Simulation summary

crystal & symmetry & case & theory & volume [Å³/atom] & measured \\
\hline
Ta$_2$Sn & Cmcm & - & r2SCAN meta-GGA & 19 & - \\
SrGa$_3$Ge & I4mm & - & DFT (PBEsol) & 21 & - \\
orthorhombic SiSe$_2$ & - & - & r²SCAN+D4 & 28 & volume 28.25 Å³/atom (diffraction) \\
RbGeCl$_2$F & P2$_1$/m & - & r²SCAN+rVV10 & 29 & - \\
Tl$_2$CaF$_4$ & I4/mmm & - & r2SCAN meta-GGA & 19 & - \\
PdO2 & P42/mnm & - & r2SCAN meta-GGA & 11 & - \\
Ho$_2$Sb$_3$Te & P4mm & - & r²SCAN+rVV10 & 27 & - \\
PdTeS & Pca2$_1$ & - & r2SCAN meta-GGA & 25 & - \\
MgAl$_3$Te$_4$I & R3m & - & r²SCAN+rVV10 & 32 & - \\
RbW$_4$S$_8$ & P-6m2 & - & r²SCAN+rVV10 & 23 & - \\
RbK2ScV2O8 & P-3m1 & - & r2SCAN meta-GGA & 16 & - \\
Ca$_5$Sn$_2$As$_6$ & Pbam & nonmagnetic calculation & r2SCAN meta-GGA & 26 & - \\
Y2ZrO5 & P21/c & - & r2SCAN meta-GGA & 13 & - \\
Na$_3$SbF$_2$ & P-3m1 & - & r2SCAN meta-GGA & 17 & - \\
TaO$_2$(ClO$_2$) & P2$_1$ & - & DFT (PBE) & 17 & - \\
Sr$_{19}$V$_{12}$O$_{49}$ & P3 & - & r2SCAN meta-GGA & 16 & - \\